DFT results

We ran PBEsol on SnCdPb2Te4 (space group Cmme) (remark: doubtful: it relaxed to a cell whose proportions differ from the given one's by over 8%) and found that its atomic volume is 31 Å3/atom.
When Cu6Co3TiZr2 (space group Cmcm) is calculated with PBEsol, the atomic volume is 13 Å3/atom.
We ran HSE06 on ordered In0.2Ga0.8P0.8Sb0.2 (space group Imm2) and found that its atomic volume is 23 Å3/atom.
We ran EAM (force field) on AlMo7 (space group Fm-3m) and found that its atomic volume is 17 Å3/atom.
We ran r²SCAN on RhCuZn4 (space group C2/m) and found that its atomic volume is 13 Å3/atom.
When Ga2TeSe (space group P63mc) is calculated with HSE06+D3, the atomic volume is 28 Å3/atom.
When NiTa3W2 (space group P4/mmm) is calculated with MACE-MPA-0 (machine-learned potential), the atomic volume is 16 Å3/atom.
When ordered Na0.8Li0.2I (space group R-3m) (+2% biaxial strain in the (11-20) plane) is calculated with r²SCAN, the atomic volume is 33 Å3/atom.
When In6N2P3Sb (space group Pm) (+1% biaxial strain in the (010) plane) is calculated with r²SCAN, the atomic volume is 23 Å3/atom.
We ran PET-OMat-S (machine-learned potential) on W5Nb3 (space group Im-3m) and found that its atomic volume is 17 Å3/atom.
We ran PBEsol on MoCu3Co2 (space group P-6m2) and found that its atomic volume is 12 Å3/atom.
Experimentally, unstrained GaY (Cmcm) has a volume of 23.79 Å³/atom (diffraction). When GaY (space group Cmcm) (-2% uniaxial strain along [100]) is calculated with r²SCAN, the atomic volume is 24 Å3/atom.